Simulation summary

| Crystal | Space group | lab value | Theory | Cell volume per atom [Å³/atom] |
|---|---|---|---|---|
| FePt2 | I4/mmm | - | MEAM (force field) | 14 |
| A15 Ta₃Au | - | volume = 17.78 Å³/atom (diffraction) | DFT-r2SCAN | 18 |
| ordered Cs₀.₅Rb₁.₅PtBi₂ | Amm2 | - | DFT-r2SCAN | 39 |
| Ga₅Ge | Cmmm | - | DFT (LDA) | 17 |
| rock-salt uranium antimonide | - | volume = 29.85 Å³/atom (diffraction) | DFT-PBEsol | 28 |
| LaPtNi₂Pd₂ | Cmmm | - | DFT-HSE06 | 17 |
| HfPtSi | Pnma | volume = 15.91 Å³/atom (diffraction) | DFT-HSE06 | 16 |
| ordered Zn₀.₂₅Cd₀.₂₅Hg₀.₅S₀.₇₅Se₀.₂₅ | Pm | - | mBEEF | 25 |
| ordered Mn₂IrRh₂PtAl₁.₅Ga₀.₅ | Fmm2 | - | DFT-PBEsol | 14 |
| ordered Sr₂SnSb₁.₅P₀.₅ | Cm | - | DFT-PBEsol | 32 |
| BaAg | Pnma | volume = 35.86 Å³/atom (diffraction) | PET-OMAD-S (machine-learned potential) | 34 |
| Zr3Ti3CoSeS | P-6 | - | DFT-PBEsol | 16 |
| CdZn2S2Se | P63mc | - | DFT-r2SCAN | 22 |
| BaPbSrCaTe₄ | P2/m | - | DFT-PBEsol | 36 |
| Mg₂Ir₂LiZn₃ | C222 | - | DFT-r2SCAN | 14 |
| HfTa₂Ge₂ | P4/mbm | - | DFT-PBEsol | 17 |
| YMnAl₃ | Pm3̄m | - | PET-OMat-S (machine-learned potential) | 19 |
| HfIrSn | Pnma | - | SevenNet-l3i5 (machine-learned potential) | 20 |
| Pd₈Ag₅Au | C2/m | - | PET-OMAD-S (machine-learned potential) | 15 |
| W2Cr | Cmcm | - | MACE-MPA-0 (machine-learned potential) | 15 |
| GaAl₃As₂PBi | Cm | - | GFN1-xTB (tight binding) | 25 |
| AgIn2BiTe2 | I-4m2 | - | DFT-r2SCAN | 36 |
| Mg₃Zn₂CdSe₃Te₃ | Cm | - | DFT-HSE06 | 29 |
| LaScZnIn | P4₂/mmc | - | HISS | 26 |